DFT-HSE06 run on NbMoRuPt (space group Pmmm) finished: theoretical band gap Eg = 0.00 eV
DFT-r2SCAN run on CsAgHfF6 (space group P312), [1-100], [11-20] shear strain component = +4.5% finished: theoretical band gap Eg = 3.90 eV
DFT-HSE06 run on Zn2NF (zinc nitride fluoride) (space group I41/amd) finished: theoretical band gap Eg = 1.66 eV [measured: Zn2NF (phase not stated): band gap 2.8 eV]
evGW@r²SCAN run on chalcopyrite-type CuPN2 finished: theoretical band gap Eg = 3.18 eV
DFT-PBEsol run on HgTe (space group P63/mmc), on the lattice of PbTe finished: theoretical band gap Eg = 0.00 eV [measured: unstrained HgTe (F-43m): band gap 0 eV (a semimetal, at an unstated temperature)]
DFT-HSE06 run on LuBiO3 (space group R-3), constrained to the LaBiO3 lattice finished: theoretical band gap Eg = 4.11 eV
HSE12s run on LuSc2S4 (space group C2/m) finished: theoretical band gap Eg = 0.00 eV
BLYP run on Al5P2As3 (space group I-4m2), +2% biaxial strain in the (110) plane finished: theoretical band gap Eg = 1.50 eV
B1WC run on beta-copper gallium oxide finished: theoretical band gap Eg = 1.24 eV [measured: optical gap 1.47 eV (at an unstated temperature, by diffuse reflectance, on a powder)]
DFT-PBEsol run on HfZrTa2Ge2 (space group I4mm), -0.5% uniaxial strain along [110] finished: theoretical band gap Eg = 0.00 eV
DFT-HSE06 run on TiTa2V3N6 (space group P3m1) finished: theoretical band gap Eg = 0.00 eV
DFT-HSE06 run on YCuP (space group P-6m2) finished: theoretical band gap Eg = 0.00 eV